Calculated properties

compound & space group & case & functional & remark & result & lab value \\
\hline
Sc$_{3}$MgO & Pm$\bar{3}$m, no. 221 & - & r²SCAN & - & formation energy -1.35 eV/atom & - \\
Sc3Pd2Ni & P4/mmm & -1% uniaxial strain along [110] & MACE-MPA-0 (machine-learned potential) & without LO-TO splitting & highest zone-center phonon frequency 213 cm-1 & - \\
YSc2Al6 & P6/mmm & - & HSE06 & - & bulk modulus 83 GPa & - \\
SnGe3C2 & P3m1 & -0.8% biaxial strain in the (0001) plane & PBEsol & - & lowest optical phonon at the zone centre (negative if imaginary) 65.93 cm⁻¹ & - \\
Zn3CdO4 & Pm-3m & - & RPA@r2SCAN & - & formation energy -1.45 eV/atom & - \\
ScAu$_{2}$Al & Fm$\bar{3}$m, no. 225 & - & PBEsol+SOC & - & density of states within about 0.2 eV of the Fermi level 0.455 states/eV per atom; mean Fermi velocity 6.790 10⁵ m/s & - \\
Sr$_{2}$RhGa & R3m, no. 160 & - & SevenNet-l3i5 (machine-learned potential) & - & lowest optical phonon at the zone centre (negative if imaginary) 62.71 cm⁻¹ & - \\
Zn$_{2}$SiGeSe$_{6}$ & R3, no. 146 & uniaxial [0001] strain of -1.5% & r2SCAN+D3(BJ) & without LO-TO splitting & highest zone-center phonon frequency 360 cm-1 & - \\
CaCuAl$_{6}$ & P4/mmm, no. 123 & - & MACE-MPA-0 (machine-learned potential) & - & lowest optical phonon at the zone centre (negative if imaginary) 103.9 cm⁻¹ & - \\
Mn$_{3}$WV$_{8}$ & P$\bar{4}$m2, no. 115 & - & PBEsol & - & density of states within about 0.4 eV of the Fermi level 0.928 states/eV per atom; spin polarisation near the Fermi level 28.47 %; shear modulus (Hill average) 73.29 GPa; Young's modulus (Hill average) 194.5 GPa; highest zone-centre vibration of the computed cell 461.4 cm⁻¹; largest spin moment on one atom 2.358 μB & - \\
Sc$_{3}$Si$_{2}$ & P4/mbm, no. 127 & - & HSE06 & - & density of states within about 0.2 eV of the Fermi level 0.693 states/eV per atom & - \\
Cu3SbSe4 & I-42m & - & LDA & - & volume 21.6 Å³/atom & volume 22.59 Å³/atom (diffraction) \\
half-Heusler MgCuSb & - & - & PBEsol & - & lattice constant a 6.165 Å; density 5.942 g/cm³; mean distance to the nearest neighbour 2.669 Å; mean distance from Sb to its 4 nearest neighbours 2.669 Å & a = 6.164 Å (cubic) \\
ZrTaS$_{4}$ & Cm, no. 8 & - & r2SCAN+D3(BJ) & - & formation energy -1.42 eV/atom & - \\
ilmenite-type ZnMnO$_{3}$ & - & - & PBEsol & - & formation energy -1.65 eV/atom & - \\
LiNaMoSe$_{4}$ & I$\bar{4}$, no. 82 & - & PET-MAD-S 1.6 (machine-learned potential) & without LO-TO splitting & highest zone-center phonon frequency 357 cm-1 & - \\
InAl$_{2}$As$_{2}$Bi & Pm, no. 6 & fixed InAl$_{2}$As$_{2}$Sb cell & r2SCAN0 & - & calculated smallest direct gap 1.126 eV & - \\
TaCu2Al3 & P4/mmm & - & r²SCAN & - & phonon-limited resistivity at 300 K 23.6 μΩ cm & - \\
Ba$_{2}$Mg$_{3}$Zn & R$\bar{3}$m, no. 166 & - & HSE06 & without LO-TO splitting & highest zone-center phonon frequency 210 cm-1 & - \\
Ti$_{3}$GaB & Cmcm, no. 63 & - & r²SCAN & - & calculated band gap 0.00 eV & - \\
Zr2InS & R3m & - & r²SCAN & - & phonon-limited resistivity at 300 K 47.6 μΩ cm & - \\
GaBAs$_{2}$ & R3m, no. 160 & - & LDA & - & calculated band gap 0.40 eV & - \\
SrCuYSe$_{3}$ & P2$_{1}$/m, no. 11 & - & PBEsol & without LO-TO splitting & highest zone-center phonon frequency 209 cm-1 & - \\
CdGa4Bi4Te & R3m & +1.5% biaxial strain in the (11-20) plane & PET-OMat-S+D3(BJ) (machine-learned potential) & - & lowest optical phonon at the zone centre (negative if imaginary) 20.12 cm⁻¹ & - \\
InSnF5 & Immm & - & r²SCAN & - & lattice constant a 4.121 Å; lattice constant c 9.090 Å; density 3.798 g/cm³; mean distance to the nearest neighbour 2.056 Å; shortest distance from F to its first shell of neighbours 1.937 Å; longest distance from F to its first shell of neighbours 2.061 Å & - \\
L10 CoPt & P4/mmm, no. 123 & uniaxial [110] strain of +1.2% & r²SCAN & - & lowest optical phonon at the zone centre (negative if imaginary) 150.3 cm⁻¹ & - \\
beryllium telluride & P4$_{2}$/mnm, no. 136 & at p = 4 GPa & PBEsol & - & volume 21.8 Å³/atom & - \\
LiTiIrSi & F-43m & - & PBEsol+DMFT & - & calculated band gap 1.00 eV & - \\
RbAlSe$_{2}$ & R$\bar{3}$m, no. 166 & - & PET-OMat-S (machine-learned potential) & - & lowest optical phonon at the zone centre (negative if imaginary) 66.78 cm⁻¹; mean lattice thermal conductivity at 300 K 2.076 W/(m K); lattice thermal conductivity across the c axis at 300 K 2.335 W/(m K); lattice thermal conductivity along the c axis at 300 K 1.560 W/(m K); mean lattice thermal conductivity at 300 K with a single isotope of each element 2.091 W/(m K) & - \\
In$_{3}$Ga$_{3}$N$_{4}$Sb$_{2}$ & P3m1, no. 156 & - & LDA & - & density of states within about 0.4 eV of the Fermi level 0.217 states/eV per atom & - \\
Tb2B & R-3m & - & SevenNet-l3i5 (machine-learned potential) & doubtful: it relaxed to a cell whose proportions differ from the given one's by over 8% & shear modulus (Hill average) 10.60 GPa; Young's modulus (Hill average) 28.70 GPa; elastic constant C11 42.93 GPa; elastic constant C12 26.59 GPa; elastic constant C13 25.68 GPa; elastic constant C33 54.75 GPa & - \\
Cs$_{2}$HgSnS$_{4}$ & C2, no. 5 & - & r²SCAN & - & lattice constant a 10.71 Å; lattice constant b 8.828 Å; density 4.507 g/cm³; mean distance to the nearest neighbour 2.658 Å; β of the conventional cell 131.8 ° & - \\